cubic cadmium telluride in F-43m, cubic, under biaxial strain of +1% in the (111) plane
functional: PBEsol
remark: without LO-TO splitting
highest optical phonon frequency at Γ: 140 cm^-1
measured: unstrained CdTe (F-43m): highest zone-centre phonon = 141 cm⁻¹ (Raman scattering)

monoclinic ZrGeSiO6 in P2, monoclinic, pressurized to 10 GPa
functional: r²SCAN
longest O–neighbour distance in the first coordination sphere: 1.921 Å
relative volume variation: -9.945 %

hexagonal scandium nitride in P6_3/mmc, hexagonal
functional: PBE
total energy with respect to the NaCl-type structure: 336.8 meV/atom

Ga4PAs2Sb in Pmm2
functional: HSE06
calculated band-gap energy: 1.12 eV

orthorhombic strontium yttrium tantalate in Amm2, orthorhombic
functional: PBE
calculated direct gap Eg,dir: 2.438 eV
measured: Sr2YTaO6 (P21/c): optical gap = 4.7 eV (at room temperature, from the onset of optical absorption)

α-silicon nitride, under biaxial strain of -3.6% in the (0001) plane
functional: HSE06@PBE
calculated direct gap Eg,dir: 6.790 eV
measured: unstrained Si3N4 (P31c): optical gap = 5.6 eV (powder, diffuse reflectance edge)

Nb2AsP in Imm2
functional: PBE
length of lattice vector a: 3.385 Å
length of lattice vector b: 3.433 Å
c: 11.60 Å
density ρ: 7.186 g cm⁻³
mean nearest-neighbour (NN) spacing: 2.567 Å
d_min(As–first shell): 2.614 Å

orthorhombic TiPdSi4 in Amm2, orthorhombic
functional: PBE
mean density of states in a window of roughly ±0.2 eV centred on EF: 0.601 states/eV per atom

NiSi in Fm-3m
functional: LDA
mean density of states in a window of roughly ±0.2 eV centred on EF: 0.566 states/eV per atom
average electron speed at the Fermi level: 8.171 10⁵ m/s

tetragonal LaAlSi in I4_1md, tetragonal, under biaxial strain of -2.4% in the (001) plane
functional: SevenNet-0 (machine-learned potential)
ΔE vs. the undeformed cell: 8.965 meV/atom
mean in-plane stress (negative in compression): -2.616 GPa

orthorhombic GeSc2Se2Te2 in Imm2, orthorhombic, under biaxial strain of -1% in the (001) plane
functional: LDA
length of lattice vector a: 5.481 Å
length of lattice vector b: 5.575 Å
c: 11.04 Å
density ρ: 5.665 g cm⁻³
mean nearest-neighbour (NN) spacing: 2.665 Å
d_min(Te–first shell): 2.746 Å

CrTaN2 in P4/mmm, spins alternating (100) planes
functional: TPSS
net spin moment: 0.00 μB/atom

hexagonal InBN2 in P-6m2, hexagonal
functional: LDA
remark: without LO-TO splitting
highest optical phonon frequency at Γ: 939 cm^-1

monoclinic Ba2LaNbO6 in C2/m, monoclinic, under biaxial strain of -1.2% in the (001) plane
functional: HSE06@PBE
calculated direct gap Eg,dir: 5.147 eV

orthorhombic Ti3Co2NiSi3 in Amm2, orthorhombic
functional: PBE
longest Ti–neighbour distance in the first coordination sphere: 3.141 Å

In3PAs2 in Imm2
functional: PET-MAD-S 1.6 (machine-learned potential)
B0: 59 GPa

hexagonal Ti4ZnSnC2 in P-6m2, hexagonal
functional: PET-OMat-S (machine-learned potential)
B0: 122 GPa

rhombohedral LiBiSe3 in R-3c, rhombohedral
functional: MACE-MPA-0 (machine-learned potential)
remark: doubtful: it relaxed to a cell whose proportions differ from the given one's by over 8%
mean atomic volume: 26.0 A^3/atom

W5Te8 in P-3m1
functional: LAK
mean density of states in a window of roughly ±0.4 eV centred on EF: 0.642 states/eV per atom

CsRb in P4/mmm, +2% biaxial strain in the (100) plane
functional: PBE
c: 7.493 Å
density ρ: 1.701 g cm⁻³
mean nearest-neighbour (NN) spacing: 5.259 Å
d_min(Rb–first shell): 5.259 Å
longest Rb–neighbour distance in the first coordination sphere: 5.410 Å
out-of-plane strain normal to (100): -0.855 %

hexagonal ordered FeCuIn0.5Al0.5 in P-6m2, hexagonal
functional: revTPSS
density of states at the Fermi energy: 0.915 states/eV per atom
spin polarisation of the electronic states near the Fermi level: -65.54 %
largest single-site spin moment (m_max): 2.515 Bohr magnetons

monoclinic K2CoZn2O4 in C2/c, monoclinic
functional: PBE+U
net spin moment: 0.00 μB/atom

Sc3Ga2AlN6 in Cm, at 8 GPa
functional: PBE
remark: doubtful
conduction-band effective mass: 0.74 m₀

trigonal Cu2CdSiO4 in P-3m1, trigonal
functional: PBE
remark: doubtful
mean density of states in a window of roughly ±0.2 eV centred on EF: 0.371 states/eV per atom

tetragonal ordered In0.5Al0.5N in P4/mmm, tetragonal
functional: PBEsol
elastic stiffness c33: 338.5 GPa
elastic stiffness c44: 174.8 GPa

Ge4NH4Cl, isolated sheet
functional: SCAN
remark: doubtful
electron affinity: 3.25 eV

tetragonal K2CdSiSe4 in I-4, tetragonal
functional: LDA
conduction-band effective mass: 0.25 m₀

orthorhombic CdMnTiO4 in Imma, orthorhombic
functional: PBE+U
largest single-site spin moment (m_max): 4.580 Bohr magnetons

rock salt erbium antimonide, under biaxial strain of -2% in the (111) plane
functional: RPBE
mean density of states in a window of roughly ±0.2 eV centred on EF: 4.076 states/eV per atom
average electron speed at the Fermi level: 0.643 10⁵ m/s
spin polarisation of the electronic states near the Fermi level: -93.28 %
largest single-site spin moment (m_max): 2.698 Bohr magnetons
measured: unstrained ErSb (Fm-3m): ordered moment = 7 μB (for Er)

tetragonal Pt2CuAl6 in I4/mmm, tetragonal, (001) plane strained biaxially by +1.5%, remaining dimensions unchanged
functional: EAM (force field)
remark: without LO-TO splitting
highest optical phonon frequency at Γ: 272 cm^-1

Ge2SnSe2Te in Imm2
functional: PET-MAD-S 1.6 (machine-learned potential)
E_f: -0.18 eV atom⁻¹

hexagonal Ta4AlC3 in P6_3/mmc, hexagonal
functional: r²SCAN
mean density of states in a window of roughly ±0.4 eV centred on EF: 0.305 states/eV per atom